DFT results

Task: estimate the r²SCAN+D3(BJ)-ATM result for triclinic C8H5ClN4 in P-1 (external pressure of 4.5 GPa).
Answer: effective mass of electrons 1.18 m_0

Q: What does r²SCAN+rVV10 give for Hf2TaS2Se4 in P3m1 (+1.6% uniaxial strain along [0001], other dimensions held)?
A: The nearest-neighbor distance averaged over all atoms is 2.587 angstrom, the minimum distance from S to its nearest neighbors is 2.512 angstrom and the maximum distance from S to its first-shell neighbors is 2.526 angstrom.

Q: What does GGA-PBEsol give for rhombohedral Hg2Pb2S3Se in R3m?
A: The density is 8.744 g/cc, the nearest-neighbor distance averaged over all atoms is 2.818 angstrom, the cell parameter a is 4.082 angstrom, the c is 39.11 angstrom and the ⟨d⟩ from the Hg site to its 6 NNs is 2.791 angstrom.

Task: estimate the r²SCAN result for monoclinic Sn2CdZnCu4S8 in C2 ((001) biaxial strain, ε = +1%).
Answer: calculated direct band gap 0.355 eV

Task: estimate the LAK result for rhombohedral InAgSeTe in R3m (remark: doubtful).
Answer: mean magnitude of the group velocity on the Fermi surface 3.193 10⁵ m/s

Q: What does HSE06 give for rhombohedral Al4InN2P3 in R3m ((0001) biaxial strain, ε = -1%)?
A: The calculated E_gap is 0.56 eV.

Task: estimate the GGA-PBEsol result for monoclinic SnPt4Zr4GeSi2 in Pm (uniaxial strain ∥ [001]: -1.2%).
Answer: volume per atom 19.4 A^3/atom

Task: estimate the GGA-PBEsol result for rhombohedral IrY6O12 in R-3 (uniaxial strain ∥ [0001]: +4.5%).
Answer: volume per atom 13.5 A^3/atom

Q: What does EAM (force field) give for tetragonal W5AlTa4 in P4/mmm ((100) biaxial strain, ε = -2.4%)?
A: The E_strain is 18.75 meV per atom and the mean in-plane normal stress in the tension-positive convention is -7.338 GPa.

Task: estimate the HSE12s result for ReFe2Si3 in Cmmm (on the lattice of MnFe2Si3).
Answer: total magnetic moment per atom 0.88 μB/atom

Q: What does GGA-PBEsol give for tetragonal tin ditelluride in I4/mcm (cell parameters taken from PbTe2)?
A: The DOS near EF (about ±0.2 eV) is 0.215 states/eV per atom, the Voigt–Reuss–Hill shear modulus is 12.81 GPa, the Young's modulus (Voigt–Reuss–Hill average) is 34.30 GPa, the C11 is 51.63 GPa, the C12 is 43.11 GPa and the C13 is 24.45 GPa.

Q: What does PET-MAD-S 1.6 (machine-learned potential) give for trigonal GaPbInF6 in P312 (remark: without LO-TO splitting)?
A: The highest Γ-point phonon frequency is 499 cm⁻¹.

Task: estimate the r²SCAN result for tetragonal InPt3 in I4/mmm.
Answer: volume per atom 16.3 A^3/atom
Measurements on InPt3 (Pm-3m) find a volume of 15.86 Å³/atom (diffraction).

Q: What does TPSS give for C2H3InClN in P21/m (at 0.5 GPa)?
A: The calculated E_gap is 0.54 eV.

Q: What does PET-OMAD-S (machine-learned potential) give for V6RhGa in Pm-3?
A: The lowest q = 0 optical phonon frequency ν_opt (minus sign if imaginary) is 136.9 cm⁻¹.

Q: What does r²SCAN+D3(BJ) give for monoclinic TiHfSSe2Te in Pm (under +2.25% shear between [001] and [010])?
A: The shear component of the stress tensor is 0.903 GPa.

Q: What does r²SCAN+D3(BJ) give for C5H4I2OS2 in C2/c?
A: The bulk modulus B0 is 12 GPa.

Task: estimate the rev-vdW-DF2 result for rhombohedral molybdenum dioxide in R3m.
Answer: calculated E_gap 0.60 eV

Task: estimate the LDA result for rhombohedral Cd2Zr5C3 in R-3m.
Answer: formation energy per atom -0.69 eV atom⁻¹

Task: estimate the HSE06 result for tetragonal CuZrMg in P4/nmm.
Answer: volume per atom 19.0 A^3/atom

Task: estimate the r²SCAN result for La3Fe2Sn7 in Cmmm.
Answer: total magnetic moment per atom 0.32 μB/atom

Q: What does HSE06 give for orthorhombic SnSeTe in I212121?
A: The strong-absorption onset (α = 10 μm⁻¹) is 2.453 eV, the R at 589 nm is 26.37 %, the refractive index n (λ = 589 nm) is 3.111, the extinction coefficient at 589 nm is 0.018, the refractive index n (λ = 193 nm) is 1.855 and the extinction coefficient at 193 nm is 1.873.

Q: What does PET-OMat-S+D3(BJ) (machine-learned potential) give for trigonal TeAsBr in P3m1?
A: The Voigt–Reuss–Hill shear modulus is 14.40 GPa, the Young's modulus (Voigt–Reuss–Hill average) is 35.33 GPa, the structural energy difference relative to the C2/m form is -22.63 meV per atom and the Poisson's ratio from the Hill-averaged bulk and shear moduli is 0.227.

Task: estimate the BEEF-vdW result for rhombohedral In3Al4As4Bi3 in R3m (remark: doubtful: it includes the strain energy of another functional's geometry).
Answer: formation energy per atom -0.10 eV atom⁻¹